We ran r²SCAN on a neutral Cu vacancy in Ca2PtCu in P21/m and found that its ΔM_tot per vacancy is 0.00 μB.

When the Ca1 Pb1 Zn1 (0001) surface in P63mc is calculated with r²SCAN, the E_surf is 0.8 J/m².

When Al5 Rh2 in P63/mmc is calculated with r²SCAN, the mass density is 5.35 g/cm3, the decomposition energy (negative if stable) is -35 meV atom⁻¹, the cohesive energy per atom is 4.92 eV/atom and the DOS at the Fermi level is 0.08 per eV per atom.

We ran r²SCAN on Bi1 O1 S1 in Cmce and found that its net magnetization is 0.0 Bohr magnetons per atom.

When V_O in double perovskite La2MgGeO6 is calculated with r²SCAN, against HSE06's band edges, the O vacancy donor level below the CBM is 2.66 eV, the depth ΔE of the deepest defect level from the closer of E_c and E_v is 2.66 eV and the acceptor ionization energy ΔE_A from the valence band edge is 5.37 eV.

When Hf36GaSi17C18 in P-6m2 (no spin) is calculated with r²SCAN, the mass density is 10.70 g/cm3, the cohesive energy per atom is 7.07 eV/atom and the DOS at the Fermi level is 0.362 per eV per atom.

We ran r²SCAN on the (110) surface of Ni3Si4 in C2/m (remark: on (110), S next to Ni and Si, H to Si) and found that its r2SCAN final-state (FS) energy of H2S split into neighbouring adsorbates is -1.01 eV.

When H_i in Ag1 Cu1 Ge1 Hg1 Te4 in I-4 is calculated with a hydrogen-like model (on r²SCAN's band mass) (remark: a hydrogen-like estimate), the depth of the defect donor level from the conduction band edge (HSE06 hybrid functional) is 0.01 eV and the deepest defect energy level above the VBM or below the CBM, whichever is closer (DFT-HSE06) is 0.01 eV.

We ran the study of adsorption in HSE06+D4 (starting from r²SCAN's structures) on the Ag4 Cu3 (001) surface in I4/mmm and found that its ΔE_ads(COOH) at the HSE06-D4 level is -0.13 eV, its HSE06-D4 relative adsorption energy ΔΔE_ads(COOH − HCOO) is 0.97 eV and its ΔE_ads(HCOO) at the HSE06-D4 level is -1.11 eV.

When cubic spinel zinc thioaluminate is calculated with r²SCAN+rVV10, the net magnetization is 0.0 Bohr magnetons per atom.

When Cu2SiSeS2 in Cmc21 is calculated with r²SCAN, the mass density is 4.46 g/cm3, the decomposition energy (negative if stable) is 11 meV atom⁻¹ and the cohesive energy per atom is 3.97 eV/atom.

We ran GGA-PBEsol on Si3 Ti3 V2 in P63/mcm and found that its shear modulus is 94 GPa and its elastic modulus is 239 GPa.

When yavapaiite-type SrGe(PO4)2 in C2/m is calculated with r²SCAN, the V/N is 12 A^3/atom. Experiment gives SrGe(PO4)2 (C2/c) a volume of 12.17 Å³/atom (293 K, diffraction).

When the As1 Cd1 La1 O1 (103) surface in P4/nmm is calculated with r²SCAN+rVV10 (remark: may be polar), the E_surf is 1.0 J/m².

We ran r²SCAN on the Ti3P-type Ta3Si (210) surface and found that its E_surf is 2.8 J/m².

We ran r²SCAN on the Al2 Ca1 Ni3 (20-21) surface in P6/mmm (spin polarisation off) and found that its workfunction is 3.9 eV.

When Ba3 O8 Sc2 Ti1 in C2/m (spin polarisation off) is calculated with r²SCAN, the mass density is 5.45 g/cm3 and the cohesive energy per atom is 6.36 eV/atom.

We ran the study of adsorption in the RPA (on RPBE's orbitals and structures) on the L12 TiPt3 (111) surface in Pm-3m and found that its E_top − E_other for CO (RPA, most favorable other site) is -0.03 eV and its E(top) − E(best other site) for H in the RPA is 0.17 eV.

When Sc2NCl2 in P-3m1 is calculated with vdW-DF3-opt2, the V/N is 17 A^3/atom.

We ran r²SCAN+U ΔSCF, scaled to measurement on Al2 Ba1 Se4 in Cccm and found that its predicted lowest Ce³⁺ 4f → 5d excitation energy is 3.12 eV.

When Au1 Re1 Ta6 in P4/mmm is calculated with r²SCAN+rVV10, the ΔH_f is -0.1 eV/atom.

We ran r²SCAN+rVV10 on Nb1 Si2 Ti2 in P4/mbm and found that its particle elongation (Gibbs–Wulff construction) is 1, its equilibrium morphology flatness is 1.06, its area fraction of the dominant facet family in the Wulff shape is 49 %, its average surface energy of the equilibrium crystal shape is 2.565 J/m², its ΔE_f (5 nm particle) is -0.507 eV/atom and its sphericity (Wulff construction) is 0.96.

We ran HSE on orthorhombic lead zirconium oxide and found that its computed energy gap is 3.9 eV.

When Ba2 Mg3 Si4 in Cmcm is calculated with r²SCAN, the ΔH_f is -0.3 eV/atom.